| crystal | theory | volume [Å³/atom] | experimental value |
|---|---|---|---|
| AlGdO$_{3}$ perovskite | revPBE+D3 | 10 | volume = 10.38 Å³/atom (295 K, diffraction) |